Computed values

* Pb2TiSnO6 (space group P4mm), -2.4% uniaxial strain along [001]: MACE-MPA-0 (machine-learned potential) cell volume per atom 13.7 A^3/atom
* Hf$_5$ZrN$_6$ (space group P2/m, #10): PET-OMat-S (machine-learned potential) cell volume per atom 11.7 A^3/atom
* body-centered cubic titanium, at p = 20 GPa: r²SCAN cell volume per atom 14.9 A^3/atom [observed: Ti (Im-3m) at ambient pressure: volume 17.68 Å³/atom (298 K, diffraction)]
* LiCl (space group P63mc): PBEsol+U cell volume per atom 20.2 A^3/atom [observed: LiCl (Fm-3m): volume 17.00 Å³/atom (diffraction)]
* ordered SnPtS$_{3.5}$Se$_{0.5}$ (space group Cm, #8), ε_[100] = +3%, uniaxial: r2SCAN+D3(BJ) cell volume per atom 22.1 A^3/atom
* ordered In$_{0.8}$Ga$_{0.2}$P$_{0.6}$Sb$_{0.4}$ (space group R3m, #160): PBEsol cell volume per atom 27.8 A^3/atom
* MgPbSSe (space group R3m, #160), -1.6% equibiaxial strain in (11-20): LDA cell volume per atom 22.3 A^3/atom
* TiSn (space group P6$_3$/mmc, #194): PBEsol cell volume per atom 26.1 A^3/atom
* CoNiSi$_4$ (space group R-3m, #166), ε_[0001] = +1.5%, uniaxial: PBE cell volume per atom 13.1 A^3/atom
* layered hexagonal aluminium nitride (space group P6$_3$/mmc, #194): PBE+D3(BJ)-ATM cell volume per atom 9.8 A^3/atom [observed: AlN (P63mc): volume 10.43 Å³/atom (diffraction)]
* ordered ScAl$_{0.5}$Ga$_{0.5}$O$_3$ (space group Cm, #8): MACE-MPA-0 (machine-learned potential) cell volume per atom 11.3 A^3/atom
* B2 ScRu, +1.5% equibiaxial strain in (001): PBEsol cell volume per atom 16.2 A^3/atom [observed: unstrained ScRu (Pm-3m): volume 16.43 Å³/atom (diffraction)]